{"formula": "Re2O7 (rhenium(VII) oxide)", "sg": "P2_12_12_1, #19", "observed": "a = 5.448, b = 12.508, c = 15.196 Å (diffraction, on the paper's own axes)", "xc": "rev-vdW-DF2", "lattice parameter along the a axis [Å]": 5.472, "unit-cell parameter b [Å]": 12.553, "unit cell dimension c [Å]": 15.316}
{"formula": "AuI", "sg": "P42/ncm", "observed": "formation enthalpy = 0.2 kcal/mol (298 K)", "xc": "SCAN", "formation energy from the elements [eV atom⁻¹]": -0.07}
{"formula": "rocksalt tantalum carbide", "observed": "volume = 11.04 Å³/atom (diffraction)", "xc": "BLYP", "V/N [Å³ per atom]": 11.6}
{"formula": "tetragonal thallium monoselenide", "observed": "volume = 28.02 Å³/atom (diffraction)", "xc": "DFT-r2SCAN", "V/N [Å³ per atom]": 29.4}
{"formula": "GdRh2", "sg": "Fd-3m, #227", "observed": "net moment = 2.33 μB/atom (roughly, by magnetic measurements)", "xc": "DFT-PBE", "magnetic moment [μB/atom]": 2.33}
{"formula": "rock-salt HfN", "sg": "Fm-3m", "observed": "a = 4.53 Å (cubic, 298 K)", "xc": "revTPSS", "lattice parameter along the a axis [Å]": 4.522}
{"formula": "Y5Sn3", "sg": "P63/mcm", "observed": "volume = 28.03 Å³/atom (diffraction)", "xc": "revPBE", "V/N [Å³ per atom]": 29.3}
{"formula": "tetragonal bismuth oxybromide", "xc": "HSEsol", "remark": "the highest polar mode's", "TO phonon wavenumber at the Brillouin zone centre [cm-1]": 495}
{"formula": "NdFeO3", "sg": "Pnma", "observed": "optical gap = 2.06 eV (orthorhombic)", "xc": "r²SCAN0", "remark": "4f levels left out", "calculated band gap [eV]": 5.11}
{"formula": "C15 ZrCo2", "xc": "HSE06+D3", "spin moment per Zr atom [μ_B]": 0.49, "spin moment per Co atom [μ_B]": 1.99}
{"formula": "Cr2N", "sg": "P-31m", "observed": "volume = 9.97 Å³/atom (diffraction)", "xc": "revTPSS", "V/N [Å³ per atom]": 9.7}
{"formula": "marcasite-type osmium diphosphide", "sg": "Pnnm, #58", "xc": "OFR2", "calculated minimum direct band gap [eV]": 1.10}
{"formula": "zinc silicate-I", "observed": "volume = 12.52 Å³/atom (diffraction)", "xc": "optB86b-vdW", "V/N [Å³ per atom]": 12.6}
{"formula": "Nd2Te3 (neodymium(III) telluride)", "sg": "Pnma, #62", "observed": "Nd2Te3 (phase not stated): formation enthalpy = -190 kcal/mol (298 K)", "xc": "revPBE+D3", "formation energy from the elements [eV atom⁻¹]": -1.50}
{"formula": "cotunnite (lead chloride)", "sg": "Pnma, #62", "observed": "volume = 25.91 Å³/atom (diffraction)", "xc": "DFT-PBE", "V/N [Å³ per atom]": 28.2}
{"formula": "MnWO4", "sg": "P2/c", "observed": "refractive index = 2.22 (huebnerite, at 589 nm), size of the birefringence = 0.13 (hübnerite, single crystal, at 589 nm)", "xc": "DFT-PBE", "remark": "of the electrons alone, at long wavelengths", "refr. index": 2.77, "linear birefringence": 0.362}
{"formula": "La4FeSb2Se10", "sg": "Pbcm", "xc": "DFT-HSE06", "spin moment per Fe atom [μ_B]": 3.42}
{"formula": "hcp Sc", "sg": "P63/mmc", "observed": "Debye temperature = 345.3 K (α, hcp, at 0 K)", "xc": "DFT-HSE06", "Debye temperature TD [K]": 419}
{"formula": "BaPd(IO3)4", "sg": "P1, #1", "case": "on the r2SCAN structure", "observed": "band gap = 1.97 eV (UV-vis diffuse reflectance)", "xc": "LC-ωPBE", "calculated minimum direct band gap [eV]": 9.63}
{"formula": "CaZn2P2", "sg": "P-3m1, #164", "case": "on the r2SCAN structure", "xc": "LC-ωPBE", "calculated minimum direct band gap [eV]": 6.27}
{"formula": "BaCuTeF", "sg": "P4/nmm, #129", "observed": "band gap = 2.3 eV", "xc": "DFT-r2SCAN", "calculated band gap [eV]": 1.22}
{"formula": "zincblende mercury selenide", "sg": "F-43m, #216", "observed": "shear modulus = 14.8 GPa (isotropic average of measured elastic constants), Poisson's ratio = 0.361 (isotropic average of measured elastic constants), C11 = 62.2 GPa (ultrasonic wave velocities), C12 = 46.4 GPa (ultrasonic)", "xc": "vdW-DF-cx", "modulus of elasticity in shear (isotropic) [GPa]": 12.0, "polycrystalline elastic modulus E [GPa]": 33.3, "ν (polycrystalline)": 0.387, "C11 [GPa]": 57.2, "C12 [GPa]": 45.3, "C13 [GPa]": 45.3}
{"formula": "NaInTe2", "sg": "I4/mcm", "observed": "volume = 31.53 Å³/atom (diffraction)", "xc": "DFT-PBEsol", "V/N [Å³ per atom]": 30.1}
{"formula": "AgBiP2S6", "sg": "P-1", "xc": "DFT-PBEsol", "formation energy from the elements [eV atom⁻¹]": -0.29}
{"formula": "ScCl3 (scandium chloride)", "sg": "R-3, #148", "observed": "a = 6.384, c = 17.78 Å (BiI3 type)", "xc": "AM05", "remark": "it relaxed far from the starting structure", "lattice parameter along the a axis [Å]": 6.437, "unit cell dimension c [Å]": 28.163}
{"formula": "HoCoO3", "sg": "Pnma", "observed": "a = 5.416, b = 7.375, c = 5.144 Å (diffraction, on the paper's own axes)", "xc": "optB86b-vdW", "lattice parameter along the a axis [Å]": 5.465, "unit-cell parameter b [Å]": 7.326, "unit cell dimension c [Å]": 5.078}
{"formula": "tetragonal lead titanate", "observed": "a = 3.896 Å (perovskite cell, c/a 1.063)", "xc": "DFT-PBE", "lattice parameter along the a axis [Å]": 3.840, "unit cell dimension c [Å]": 4.778}
{"formula": "Ti2InC", "sg": "P6_3/mmc, #194", "xc": "optB88-vdW", "V/N [Å³ per atom]": 15.1}
{"formula": "hcp cadmium", "observed": "bulk modulus = 46.7 GPa (hcp)", "xc": "rVV10", "bulk modulus K [GPa]": 40}
{"formula": "8H hexagonal perovskite LiBa4Ta3O12", "xc": "r²SCANh", "formation energy from the elements [eV atom⁻¹]": -3.26}
{"formula": "MnSn2 (manganese distannide)", "sg": "I4/mcm, #140", "xc": "rev-vdW-DF2", "remark": "in its own antiferromagnetic order", "magnetic moment [μB/atom]": 0.00}
{"formula": "LiFePO4", "sg": "Pnma", "observed": "formation enthalpy = -1616 kJ/mol (triphylite, 298 K)", "xc": "rev-vdW-DF2", "formation energy from the elements [eV atom⁻¹]": -2.04}